{"compound": "FeCoB2(100) slab", "space_group": "Pmn2_1, No. 31", "system": "9.0 Å thick layer", "method": "GGA-PBE", "work function [eV]": 4.8}
{"compound": "Sr2TiTaO6", "space_group": "P4/mmm", "method": "GGA-PBEsol", "density of states within about 0.4 eV of the Fermi level [states/eV per atom]": 0.200}
{"compound": "Nb2CN(100) slab", "space_group": "C2/m, No. 12", "system": "13.4 Å thick layer", "method": "GGA-PBE", "density of states within about 0.2 eV of the Fermi level [states/eV per atom]": 0.381}
{"compound": "omega-Zr", "space_group": "P6/mmm", "system": "(0001) surface, 5.2 Å film", "method": "GGA-PBEsol", "density of states within about 0.2 eV of the Fermi level [states/eV per atom]": 1.510}
{"compound": "Hg2GeO4", "space_group": "Fddd, No. 70", "system": "2D sheet, 2-layer slab", "method": "LDA", "cleavage energy [J/m2]": 0.9}
{"compound": "Ag3AuS2", "space_group": "R32", "system": "(0001) surface, 8.2 Å film", "method": "HSE06@PBE", "theoretical smallest direct gap [eV]": 1.992}
{"compound": "AlIn2Ga2P5", "space_group": "I-4m2", "method": "PET-OMAD-S (machine-learned potential)", "bulk modulus [GPa]": 73}
{"compound": "K5AuAsP", "space_group": "P6_3mc, No. 186", "method": "GGA-PBEsol", "hole mass (harmonic mean over directions) [m_e]": 2.550, "energy of mixing from K5AuAs2 and K5AuP2 in the P63/mmc structure [meV/atom]": -0.330}
{"compound": "ordered InP0.8As0.2(100) slab", "space_group": "Imm2, No. 44", "system": "8.5 Å thick layer", "method": "PBE0@PBE", "theoretical smallest direct gap [eV]": 2.286}
{"compound": "palladium ditelluride", "space_group": "Pa-3, No. 205", "system": "neutral missing Pd atom, 24-atom simulation cell", "method": "LDA", "theoretical gap between filled and empty levels [eV]": 0.000}
{"compound": "LaLiOS", "space_group": "P4/nmm", "system": "Hf substituting for La, 12.5% Hf", "method": "GGA-PBE", "remark": "doubtful", "largest spin moment on one atom [μB]": 0.384}
{"compound": "rutile tin(IV) oxide(001) slab", "space_group": "P4_2/mnm, No. 136", "system": "6.5 Å thick layer", "method": "LDA", "remark": "doubtful: it includes the strain energy of another functional's geometry", "surface energy [J/m2]": 2.2}
{"compound": "baddeleyite-type TaNO(001) slab", "system": "5.1 Å thick layer", "measured": "bulk TaNO (P21/c): smallest direct gap = 2.67 eV (powder, optical)", "method": "HSEsol", "theoretical smallest direct gap [eV]": 2.980}
{"compound": "Ca2GaSn(010) slab", "space_group": "Amm2, No. 38", "system": "4.5 Å thick layer", "method": "LDA", "work function [eV]": 2.2}
{"compound": "Li2VAlO4(100) slab", "space_group": "Pmmn, No. 59", "system": "8.1 Å thick layer", "method": "r2SCAN+D3(BJ)-ATM", "net magnetic moment [μB/atom]": 0.2}
{"compound": "Ti6GaAlC2", "space_group": "P4/mmm, No. 123", "method": "GGA-PBEsol", "density of states within about 0.4 eV of the Fermi level [states/eV per atom]": 0.643}